Simulation summary

r2SCAN gives Cd6SSe2Te3 (No. 6) an average volume per atom of 31 Å^3/atom.
LDA predicts that PbGe5Si2 (Pmm2) has an average volume per atom of 23 Å^3/atom.
HSE06 gives Nb3VAu4 intermetallic (No. 139) a bulk elastic modulus of 167 GPa.
vdW-DF3-opt2 gives LaScAs (lanthanum scandium arsenide) (No. 129) an average volume per atom of 24 Å^3/atom.
r2SCAN gives V2Co3Ni intermetallic (No. 65) (under 10 GPa) an average volume per atom of 11 Å^3/atom.
optPBE-vdW predicts that FIrS (No. 156) has an orientationally averaged effective hole mass (harmonic average) of 1.264 m₀, a Hill shear modulus of 31.31 GPa, a VRH Young's modulus of 78.36 GPa, an elastic tensor component C11 of 184.9 GPa and an elastic tensor component C12 of 54.76 GPa.
PBEsol predicts that Hf2Ir intermetallic (No. 139) has a formation energy from the elements of -0.6 eV per atom.
Experiment gives AlN (F-43m) a smallest direct gap of 5.93 eV (film, spectroscopic ellipsometry). HSE06 predicts that AlN (F-43m) (-1% biaxial strain in the (001) plane) has a computed E_g (direct) of 5.634 eV.
HSE06 predicts that germanium ditelluride (No. 140) (remark: doubtful) has a density of states within about 0.4 eV of the Fermi energy of 0.168 states/eV per atom.
PET-OMat-S (machine-learned potential) predicts that ScIn2Te2S2 (Cm) has a Hill shear modulus of 12.43 GPa, a VRH Young's modulus of 31.60 GPa, a max. Γ phonon freq. (computed cell) of 273.1 cm^-1, an energy relative to the composition-weighted average of Sc3Te2S2 and In3Te2S2 in their C2/m forms of 17.66 meV atom⁻¹, a Poisson's ratio (Hill) of 0.271 and a longitudinal acoustic velocity (polycrystalline average) of 2.819 km s⁻¹.
WC predicts that SbTaO4 (I41/a) has a formation energy from the elements of -2.2 eV per atom.
r2SCAN gives KZrF5 (potassium zirconium fluoride) (No. 71) (remark: doubtful) an effective mass of electrons of 2.82 m₀.
TASK gives Cd2Zn3SSe4 (R3m) a computed E_g (direct) of 2.285 eV.
PET-OMat-S (machine-learned potential) gives NbCo5 intermetallic (No. 189) a formation energy from the elements of 0.0 eV per atom.
LAK predicts that TiFeNiAl intermetallic (No. 216) (under biaxial strain of +4.5% in the (001) plane) has a density of states within about 0.2 eV of the Fermi energy of 0.385 states/eV per atom, a mean Fermi velocity ⟨v_F⟩ of 3.348 10⁵ m/s, a degree of spin polarisation around E_F of 71.73 % and a largest local magnetic moment (spin contribution) of 1.454 Bohr magnetons.
r2SCAN gives Zr2TiAg (P4/mmm) (remark: without LO-TO splitting) a top zone-centre optical mode of 242 cm^-1.
SevenNet-0 (machine-learned potential) predicts that SrFeGe (strontium iron germanide) (No. 129) (remark: not the ground state) has an elastic tensor component C11 of 48.02 GPa, an elastic tensor component C12 of 8.36 GPa, an elastic tensor component C13 of -0.43 GPa, an elastic tensor component C33 of -0.51 GPa and an elastic tensor component C44 of -0.07 GPa.
HSEsol+SOC gives AcAs4K2LaLi4 (No. 12) (remark: doubtful: it includes the strain energy of another functional's geometry) an energy relative to the composition-weighted average of KLi2AcAs2 and KLi2LaAs2 in their P-3m1 forms of 3.053 meV atom⁻¹.
PBEsol gives ZrSnO4 (P-421m) (2 + 2 superlattice) an average lattice thermal conductivity at 300 K of 16.84 W m⁻¹ K⁻¹, a 300 K lattice thermal conductivity (LTC) transverse to the c axis of 15.74 W m⁻¹ K⁻¹, a c-axis component of the lattice thermal conductivity tensor at 300 K of 19.03 W m⁻¹ K⁻¹ and a directionally averaged lattice thermal conductivity at 300 K without isotope scattering of 17.16 W m⁻¹ K⁻¹.
HSE06 predicts that InGa2Al3As6 (indium gallium aluminum arsenide) (No. 156) (+4.5% biaxial strain in (0001), no Poisson relaxation) (remark: without LO-TO splitting) has a top zone-centre optical mode of 361 cm^-1.
AM05 predicts that PdCuGa2 (P4/mmm) has an average volume per atom of 14 Å^3/atom.
PET-OMat-S (machine-learned potential) predicts that Pd5InSb (P4/mmm) has an elastic tensor component C44 of 64.13 GPa, a Poisson's ratio (Hill) of 0.345, a longitudinal acoustic velocity (polycrystalline average) of 4.337 km s⁻¹, an isotropic aggregate V_S of 2.108 km s⁻¹ and a Debye temperature from elastic wave velocities of 270.3 K.
PBEsol predicts that AlAsC2Ta4 (No. 187) has a bulk elastic modulus of 214 GPa.
As measured, Cu2ZnSiS4 (Pmn21) has a = 7.437, b = 6.4, c = 6.139 Å (single crystal, 296 K, single-crystal X-ray diffraction, on the paper's own axes). As measured, unstrained Cu2ZnSiS4 (orthorhombic, Pmn21) has a density of 3.94 g/cm³. r2SCAN gives copper zinc silicon sulfide (No. 31) (uniaxial strain ε = +1.5% along [001]) a length of lattice vector a of 7.286 Å, a lattice constant b of 6.386 Å, a c-axis length of 6.207 Å, a density ρ of 4.011 g/cm3, an average nearest-neighbor distance of 2.205 Å and a minimum first-shell coordination distance d_min of Zn of 2.326 Å.
HSE06 predicts that Ti2RuSi2 (titanium ruthenium silicide) (No. 71) (under biaxial strain of +1.6% in the (001) plane) has a computed band gap E_g of 0.0 eV.
PBEsol predicts that Ca2MgTeO6 (C2/m) has a formation energy from the elements of -2.4 eV per atom.
r2SCAN predicts that TaNb2Mo intermetallic (No. 71) (constrained to the HfNb2Mo lattice) has an average nearest-neighbor distance of 2.803 Å and a mean distance d_avg of the 14 nearest atoms from the Ta site of 3.066 Å.
PBEsol predicts that Ag2AlGaS4 (silver aluminum gallium sulfide) (No. 82) has a static dielectric constant of 9.
vdW-DF-C09 predicts that CdNbIr2 intermetallic (No. 123) has an average volume per atom of 16 Å^3/atom.
r2SCAN predicts that Hf5TiS6 (hafnium titanium sulfide) (No. 189) has an average volume per atom of 17 Å^3/atom.
PBEsol gives YRu2AlSi (I4mm) a basal-plane ρλ of 31.23 10⁻¹⁶ Ω m², a ρ × λ parallel to the c axis of 102.9 10⁻¹⁶ Ω m², a Poisson's ratio (Hill) of 0.348, a longitudinal acoustic velocity (polycrystalline average) of 5.527 km s⁻¹, an isotropic aggregate V_S of 2.669 km s⁻¹ and a Debye temperature from elastic wave velocities of 347.3 K.
r2SCAN+D3(BJ) predicts that AlGa5N3P3 (No. 156) has an average volume per atom of 15 Å^3/atom.